First-principles data

HSE gives HfNb2TiC4 (space group P2/m, monoclinic) a calculated energy gap of 0.0 eV.
r²SCAN predicts that Au5Se (space group P-62m) has a calculated energy gap of 0.0 eV.
HSE predicts that ScGaAl2N4 (space group Pm, monoclinic) (at 16 GPa) has a calculated energy gap of 4.8 eV.
HSE12+SOC predicts that Cu2HgGeS3Se (space group Cm) has a calculated energy gap of 1.3 eV.
GGA-PBEsol predicts that Ti6In2ON (space group Fm-3m, cubic) has a calculated energy gap of 0.0 eV.
HSE12 predicts that ZnHg2TeSSe (space group P21) has a calculated energy gap of 1.1 eV.
HSE gives tetrarooseveltite (BiAsO4) a calculated energy gap of 4.4 eV.
DD-RSH-CAM gives SnSe2 (space group R-3m, rhombohedral) a calculated energy gap of 1.1 eV. In experiments on SnSe2 (P-3m1), the band gap is 1.0 eV.
HISS gives MnVSe4 (space group P2/m, monoclinic) a calculated energy gap of 0.0 eV.
HSEsol+SOC gives La2ZnSi (space group Pmc21, orthorhombic) a calculated energy gap of 0.0 eV.
LDA gives PdPtGe (space group F-43m) a calculated energy gap of 0.0 eV.
HISS gives CaAl2La (space group Fm-3m) a calculated energy gap of 0.0 eV.
HSEsol gives Sn2Zn2Se3Te (space group Cm, monoclinic) a calculated energy gap of 0.7 eV.
HSEsol+SOC gives Zn3CdSTe3 (space group Cm) a calculated energy gap of 1.7 eV.
DD-r2SCANH gives CaCd2Al2Se6 (space group P1, triclinic) a calculated energy gap of 3.2 eV.
TPSS predicts that TiHfCu2Ge4 (space group P4mm, tetragonal) (on the lattice of TiTaCu2Ge4) has a calculated energy gap of 0.0 eV.
GGA-PBEsol gives YScIn2N4 (space group P4mm, tetragonal) (+2% biaxial strain in the (001) plane) a calculated energy gap of 0.5 eV.
HSE gives Rb2HfCl4Br2 (space group I4/m, tetragonal) a calculated energy gap of 5.0 eV.
r2SCAN+rVV10 predicts that W2InGaO8 (space group Imm2, orthorhombic) has a calculated energy gap of 0.0 eV.
HSE gives GeSSe (space group Cc, monoclinic) a calculated energy gap of 3.1 eV.
HSE predicts that In2CoNiSb2 (space group R3m, rhombohedral) (+0.5% biaxial strain in the (10-10) plane) has a calculated energy gap of 0.0 eV.
HISS predicts that BaCu2Bi2 (space group P4/nmm) has a calculated energy gap of 0.0 eV.
GW (G0W0 from HSE06) predicts that Cs2KCuF6 (space group Fm-3m) (-2.4% biaxial strain in the (111) plane, other dimensions held) has a calculated energy gap of 6.6 eV.
HSE gives In2AlP2As (space group I-4m2, tetragonal) (+1.6% biaxial strain in the (001) plane, other dimensions held) a calculated energy gap of 1.5 eV.
HISS gives Al5C3N (space group P63mc, hexagonal) (+0.5% uniaxial strain along [11-20]) a calculated energy gap of 2.0 eV. In experiments on unstrained Al5C3N (alloy, P63/mmc), the band gap is 2.2 eV.
HISS gives CuHfSn (space group P63mc, hexagonal) (on the lattice of CuTiSn) a calculated energy gap of 0.0 eV.
HSE gives Hf3ZrSe5Te3 (space group P3m1, trigonal) a calculated energy gap of 0.0 eV.
WC predicts that Ba2AgO4 (space group I4/mmm, tetragonal) has a calculated energy gap of 0.0 eV.
GGA-PBEsol predicts that HgZn2CdSSe3 (space group Cm, monoclinic) (-0.75% biaxial strain in the (001) plane) has a calculated energy gap of 0.3 eV.
HSE gives W3Si4 (space group I4/mmm, tetragonal) (+2.25% shear strain between [110] and [001]) a calculated energy gap of 0.0 eV.
HSE gives Cu2HgSiSeS2Te (space group Cm, monoclinic) (-0.5% uniaxial strain along [100]) a calculated energy gap of 1.2 eV.
HSE predicts that ZnGa3 (space group I4/mmm) has a calculated energy gap of 0.0 eV.